Computed values

Formula  Symmetry  System  measured  Method  Result
KOsOCl4  C2/m  +1.6% uniaxial strain along [010]  -  r2SCAN+D3(BJ)  a 12.08 Å; unit-cell parameter b 3.765 Å; lattice parameter c 7.177 Å; theoretical density 4.147 g/cm³; ⟨d_NN⟩ 2.324 Å; shortest O–X distance (X in the first shell) 1.883 Å
SrPbSn2O6 (strontium lead tin oxide)  I-42m  -  -  HSE  a 5.690 Å; lattice parameter c 8.239 Å; theoretical density 7.821 g/cm³; ⟨d_NN⟩ 2.166 Å
V-Rh-Ga compound V5RhGa2  P-4m2  -  -  r²SCAN  a 4.719 Å; lattice parameter c 4.808 Å; theoretical density 7.707 g/cm³; ⟨d_NN⟩ 2.420 Å
Pt3Ni3VSi2 (platinum nickel vanadium silicide)  I-4m2  at 6 GPa  -  r²SCAN  a 3.722 Å; lattice parameter c 18.10 Å; theoretical density 11.50 g/cm³; ⟨d_NN⟩ 2.367 Å; mean distance d_avg of the 8 nearest atoms from the V site 2.464 Å
Sr-Ag-In compound Sr6AgIn  I4/mmm  +1.5% uniaxial strain along [110]  -  r²SCAN  a 5.836 Å; lattice parameter c 20.64 Å; theoretical density 3.536 g/cm³; ⟨d_NN⟩ 3.620 Å; shortest Ag–X distance (X in the first shell) 3.464 Å; maximum distance from Ag to its first-shell neighbors 3.464 Å
C6H18Cl4P2Si  P2_1/c  at 2 GPa  -  HSE06+D3  a 6.272 Å; unit-cell parameter b 7.884 Å; lattice parameter c 12.68 Å; theoretical density 1.744 g/cm³; ⟨d_NN⟩ 1.313 Å; shortest H–X distance (X in the first shell) 1.086 Å
KRuO3 (potassium ruthenium oxide)  P2_1/c  -  -  HSE  a 7.270 Å; unit-cell parameter b 5.448 Å; lattice parameter c 11.58 Å; theoretical density 3.096 g/cm³; ⟨d_NN⟩ 1.956 Å; conventional unit cell angle β 118.3 °
UPdAs2 (uranium palladium arsenide)  P4/nmm  -  -  GGA-PBEsol  a 3.941 Å; lattice parameter c 9.336 Å; theoretical density 11.32 g/cm³; ⟨d_NN⟩ 2.742 Å
Cu4Cd2HfSnS8  Amm2  +0.8% uniaxial strain along [100]  -  HSE  a 8.023 Å; unit-cell parameter b 7.957 Å; lattice parameter c 10.79 Å; theoretical density 4.978 g/cm³; ⟨d_NN⟩ 2.380 Å; shortest Hf–X distance (X in the first shell) 2.397 Å
brookite TiO2  -  +0.75% biaxial strain in the (001) plane  TiO2 (Pbca): a = 5.138 Å (single crystal, 298 K, single-crystal X-ray diffraction, on the paper's own axes); unstrained TiO2 (brookite, Pbca): density 4170 kg/m³  r²SCAN  a 5.189 Å; unit-cell parameter b 9.264 Å; lattice parameter c 5.418 Å; theoretical density 4.074 g/cm³; ⟨d_NN⟩ 1.896 Å; shortest Ti–X distance (X in the first shell) 1.876 Å
CuSiP2  I-42d  -  -  r²SCAN  a 5.257 Å; lattice parameter c 10.24 Å; theoretical density 3.605 g/cm³; ⟨d_NN⟩ 2.256 Å; shortest Si–X distance (X in the first shell) 2.258 Å; maximum distance from Si to its first-shell neighbors 2.258 Å
HfMoW2Si4  Pmmm  -  -  r²SCAN  a 3.342 Å; unit-cell parameter b 4.601 Å; lattice parameter c 7.792 Å; theoretical density 10.46 g/cm³; ⟨d_NN⟩ 2.544 Å
PtCoO2 (platinum cobalt oxide)  R-3m  +3% uniaxial strain along [0001]  unstrained PtCoO2 (delafossite, R-3m): a = 2.823, c = 17.808 Å (hexagonal setting, powder XRD)  r²SCAN  a 2.804 Å; lattice parameter c 18.36 Å; theoretical density 11.40 g/cm³; ⟨d_NN⟩ 1.944 Å; shortest O–X distance (X in the first shell) 1.909 Å; maximum distance from O to its first-shell neighbors 2.048 Å
Fe-Ir-Pt compound FeIrPt6  I4/mmm  +2% biaxial strain in the (001) plane  -  GGA-PBEsol  a 3.938 Å; lattice parameter c 15.25 Å; theoretical density 19.92 g/cm³; ⟨d_NN⟩ 2.704 Å; shortest Ir–X distance (X in the first shell) 2.678 Å; maximum distance from Ir to its first-shell neighbors 2.784 Å
AgGaTe2 (silver gallium telluride)  Amm2  -1.6% uniaxial strain along [010]  unstrained AgGaTe2 (chalcopyrite, I-42d): density 6.05 g/cm³ (X-ray)  r²SCAN  a 8.958 Å; unit-cell parameter b 8.692 Å; lattice parameter c 12.75 Å; theoretical density 5.792 g/cm³; ⟨d_NN⟩ 2.659 Å; shortest Ga–X distance (X in the first shell) 2.609 Å
NiGeF4  C2/c  at 3 GPa  -  HSE  a 6.896 Å; unit-cell parameter b 10.79 Å; lattice parameter c 4.997 Å; theoretical density 4.621 g/cm³; ⟨d_NN⟩ 2.020 Å; mean distance d_avg of the 6 nearest atoms from the Ni site 2.009 Å
GaAlN2  Cm  +0.75% biaxial strain in the (100) plane  -  r²SCAN  a 11.54 Å; unit-cell parameter b 3.170 Å; lattice parameter c 5.486 Å; theoretical density 4.694 g/cm³; ⟨d_NN⟩ 1.911 Å; shortest Al–X distance (X in the first shell) 1.890 Å
ordered W1.5Mo1.5Ni  P4mm  -  -  r²SCAN  a 3.860 Å; lattice parameter c 7.741 Å; theoretical density 13.77 g/cm³; ⟨d_NN⟩ 2.719 Å; shortest Ni–X distance (X in the first shell) 2.716 Å; maximum distance from Ni to its first-shell neighbors 2.747 Å
CuAlOTe  P4/nmm  -  -  r²SCAN  a 3.591 Å; lattice parameter c 9.614 Å; theoretical density 6.273 g/cm³; ⟨d_NN⟩ 2.270 Å
CS2  Pbcn  at 1.5 GPa  CS2 (phase not stated) at ambient pressure: density 1.5539 g/cm³ (157.5 K)  HSE06+D3  a 5.679 Å; unit-cell parameter b 7.385 Å; lattice parameter c 6.908 Å; theoretical density 1.745 g/cm³; ⟨d_NN⟩ 1.539 Å; shortest C–X distance (X in the first shell) 1.539 Å
PuGe  Pnma  +1.5% biaxial strain in the (100) plane  -  GGA-PBEsol  a 8.324 Å; unit-cell parameter b 4.041 Å; lattice parameter c 5.328 Å; theoretical density 11.74 g/cm³; ⟨d_NN⟩ 2.797 Å; shortest Pu–X distance (X in the first shell) 2.955 Å
Pt-Pd-Ni compound PtPd3Ni4  I4/mmm  -1.5% biaxial strain in the (001) plane  -  GGA-PBEsol  a 3.714 Å; lattice parameter c 14.52 Å; theoretical density 12.42 g/cm³; ⟨d_NN⟩ 2.595 Å; shortest Pd–X distance (X in the first shell) 2.594 Å; maximum distance from Pd to its first-shell neighbors 2.626 Å
Na-Hg compound NaHg  Cmcm  at 1 GPa  NaHg (Cmcm): a = 7.19, b = 10.79, c = 5.21 Å (diffraction, on the paper's own axes)  GGA-PBEsol  a 6.747 Å; unit-cell parameter b 10.85 Å; lattice parameter c 5.115 Å; theoretical density 7.931 g/cm³; ⟨d_NN⟩ 3.061 Å; shortest Na–X distance (X in the first shell) 3.072 Å
Sn6H18F2N2Pd  C2/m  at 3 GPa  -  r2SCAN+rVV10  a 10.55 Å; unit-cell parameter b 7.952 Å; lattice parameter c 9.938 Å; theoretical density 4.308 g/cm³; ⟨d_NN⟩ 1.590 Å; shortest Sn–X distance (X in the first shell) 1.699 Å
Sc-Hf-Co compound Sc3HfCo4  Pmmm  -1.5% biaxial strain in the (001) plane  -  GGA-PBEsol  a 3.048 Å; unit-cell parameter b 4.295 Å; lattice parameter c 8.842 Å; theoretical density 7.877 g/cm³; ⟨d_NN⟩ 2.634 Å; shortest Hf–X distance (X in the first shell) 2.633 Å
ZrPtSe2Te2  P-3m1  -  -  r2SCAN+rVV10  a 3.827 Å; lattice parameter c 12.01 Å; theoretical density 7.625 g/cm³; ⟨d_NN⟩ 2.711 Å
Ti-Fe-Rh compound Ti4FeRh  P4/mmm  -  -  r²SCAN  a 3.017 Å; lattice parameter c 9.671 Å; theoretical density 6.608 g/cm³; ⟨d_NN⟩ 2.619 Å; shortest Rh–X distance (X in the first shell) 2.662 Å; maximum distance from Rh to its first-shell neighbors 2.662 Å
Sn2ZrPbO6 (tin zirconium lead oxide)  P4mm  at 2.5 GPa  -  HSE  a 4.091 Å; lattice parameter c 8.258 Å; theoretical density 7.590 g/cm³; ⟨d_NN⟩ 2.116 Å; shortest Zr–X distance (X in the first shell) 1.988 Å; maximum distance from Zr to its first-shell neighbors 2.180 Å
Ga3Al2N4Sb  Cm  +2% biaxial strain in the (001) plane  -  GGA-PBEsol  a 11.35 Å; unit-cell parameter b 3.292 Å; lattice parameter c 8.404 Å; theoretical density 5.426 g/cm³; ⟨d_NN⟩ 2.021 Å; shortest N–X distance (X in the first shell) 1.945 Å
Ir-Rh-Al compound IrRh3Al12  Imm2  -  -  r²SCAN  a 4.257 Å; unit-cell parameter b 15.48 Å; lattice parameter c 7.373 Å; theoretical density 5.637 g/cm³; ⟨d_NN⟩ 2.501 Å
In2AlBN4  P-6m2  -  -  r²SCAN  a 3.481 Å; lattice parameter c 9.269 Å; theoretical density 5.522 g/cm³; ⟨d_NN⟩ 2.010 Å
Cd2ZnS3  P3m1  -  -  GGA-PBEsol  a 3.999 Å; lattice parameter c 19.83 Å; theoretical density 4.674 g/cm³; ⟨d_NN⟩ 2.430 Å